PBEsol run on PtNi3GeSi3 (Pm), +1.5% uniaxial strain along [100] finished: first-shell Ge bond distance (max.) = 2.572 Å, mean strain normal to the load axis = -0.469 %
r2SCAN run on copper(II) oxide (P4₂/mmc, No. 131), +1.5% biaxial strain in the (001) plane, other dimensions held finished: density of states N(E) averaged over approximately E_F ± 0.2 eV = 0.541 states/eV per atom, average Fermi velocity = 3.035 10⁵ m/s
PBEsol run on PdIn (Pm3̄m, No. 221) finished: density of states N(E) averaged over approximately E_F ± 0.2 eV = 0.349 states/eV per atom, average Fermi velocity = 10.24 10⁵ m/s
r2SCAN run on Ga₄Al₂P₅As (Pmm2, No. 25) finished: direction-averaged hole mass m_h (harmonic mean) = 0.260 m₀
r2SCAN run on spinel nickel orthogermanate, +1.5% biaxial strain in the (001) plane, other dimensions held finished: net spin moment = 0.6 μ_B/atom
PBEsol run on AlFeP2S6, sheet, -1.2% uniaxial strain along a shortest lattice vector finished: ionization potential = 4.4 eV
r2SCAN run on ordered SrHf₀.₅Ti₀.₅O₃ (Amm2, No. 38) finished: volumetric mass density = 6.330 g/cm^3, average distance from each atom to its closest neighbor = 2.091 Å, length of lattice vector a = 7.960 Å, lattice constant b = 5.712 Å, lattice constant c = 5.742 Å, average Sr-site bond length (5 nearest neighbors) = 2.761 Å
PET-MAD-S 1.6 (machine-learned potential) run on NbW2 (I4/mmm), -0.8% biaxial strain in the (001) plane finished: minimum optical phonon frequency ω_min at the Γ point (imaginary modes negative) = 140.2 1/cm
PBEsol run on ordered PbS₀.₅Te₀.₅ (C2/m, No. 12), +3% uniaxial strain along [001], other dimensions held finished: average distance from each atom to its closest neighbor = 3.019 Å, shortest center-to-vertex distance in the S coordination polyhedron = 2.940 Å, first-shell S bond distance (max.) = 3.129 Å
GLLB-SC run on ordered In₀.₂₅Ga₀.₂₅Al₀.₅N (P4̄2m, No. 111) finished: calculated energy gap = 3.3 eV
PBE run on LaYGeI2, sheet, -0.75% biaxial strain in its plane finished: energy relative to the unstrained structure = 0.968 meV per atom, mean in-plane stress (σ_xx + σ_yy)/2 (negative in compression) = -0.575 N/m
PBE+D3(BJ) run on Sn2PtSe6 (P-3m1), +2.4% uniaxial strain along [11-20], other dimensions held finished: energy relative to the unstrained structure = 4.440 meV per atom, σ (uniaxial, tension positive) = 2.671 GPa
PBEsol run on monoclinic nickel diphosphide (remark: doubtful: the gap is so narrow that the bands may be inverted) finished: conduction-band effective mass = 0.09 m₀
HSE06@PBE run on gallium(III) antimonide, -1.6% uniaxial strain along [001] finished: calculated energy gap = 0.9 eV; vs experimental value: unstrained GaSb (zinc blende, F-43m): band gap 0.72 eV (300 K, optical absorption)
PBE run on ordered AlP₀.₄As₀.₆ (R3m, No. 160), +1% biaxial strain in the (0001) plane, other dimensions held finished: calculated energy gap = 1.5 eV
PBEsol run on Co₃Pd₃Ni₂ (Pmm2, No. 25) finished: length of lattice vector a = 2.608 Å, lattice constant b = 3.560 Å, lattice constant c = 10.43 Å, volumetric mass density = 10.52 g/cm^3, average distance from each atom to its closest neighbor = 2.518 Å
PW91 run on RbTl₂Bi (Fm3̄m, No. 225), +1.6% biaxial strain in the (001) plane, other dimensions held finished: calculated energy gap = 0.0 eV
PBE run on Mg2STe (P3m1), +2.4% biaxial strain in the (11-20) plane, other dimensions held (remark: without LO-TO splitting) finished: ω_max(Γ) = 311 1/cm
HSE06 run on NaLa2FeO6 (R-3) finished: net spin moment = 0.3 μ_B/atom
AM05 run on MgHfO3 (I4/mcm) (remark: doubtful) finished: direction-averaged hole mass m_h (harmonic mean) = 0.761 m₀
GLLB-SC run on SnSSe (Cc, No. 9), -0.8% uniaxial strain along [010] (remark: doubtful) finished: direction-averaged hole mass m_h (harmonic mean) = 0.667 m₀
MACE-MPA-0 (machine-learned potential) run on ordered ZnIn₀.₅Ga₀.₅AlO₄ (Pm, No. 6) finished: ΔE_f = -2.2 eV/atom
PBE+D3(BJ) run on InAs (P4/nmm) finished: volumetric mass density = 6.723 g/cm^3, average distance from each atom to its closest neighbor = 2.799 Å, length of lattice vector a = 4.599 Å, lattice constant c = 4.431 Å, average As-site bond length (4 nearest neighbors) = 2.799 Å; vs experimental value: InAs (cubic, F-43m): density 5.667 g/cm³ (300 K)
HSE06 run on Pb₃Zr₂TiO₉ (Pm, No. 6) finished: calculated energy gap = 3.8 eV
optB86b-vdW run on CrHf₄NbN₆ (P3̄m1, No. 164) finished: density of states N(E) averaged over approximately E_F ± 0.4 eV = 0.327 states/eV per atom, spin polarization near the Fermi level = -9.65 %, largest on-site spin moment = 1.913 μB
r2SCAN run on KSbSe₂ (P2/c, No. 13) finished: calculated energy gap = 1.4 eV
PW91 run on lanthanum scandium oxide (R3̄c, No. 167) finished: ΔE_f = -3.6 eV/atom
PBE run on ordered Mg₂Sn₀.₅Si₀.₅O₄ (F4̄3m, No. 216) finished: ΔE_f = -2.4 eV/atom
HSE06 run on tetragonal PbTiO3 (P4mm) finished: calculated lowest direct bandgap = 3.517 eV
LDA run on elemental silver, at 6 GPa finished: density of states N(E) averaged over approximately E_F ± 0.2 eV = 0.255 states/eV per atom, average Fermi velocity = 14.39 10⁵ m/s, direction-averaged Drude plasma frequency = 9.396 eV, orientationally averaged ρλ figure of merit = 8.114 10⁻¹⁶ Ω m²; vs experimental value: Ag (Fm-3m) at ambient pressure: plasma energy 9.2 eV (Drude fit with constant interband permittivity)
optB88-vdW run on CaMgBiF (P4/nmm, No. 129) finished: ΔE_f = -2.0 eV/atom
PBEsol run on dimagnesium silicate (P3̄m1, No. 164) finished: calculated energy gap = 4.7 eV; vs experimental value: Mg2SiO4 (forsterite, Pnma): band gap 8.7 eV (300 K, normal-incidence specular reflectance)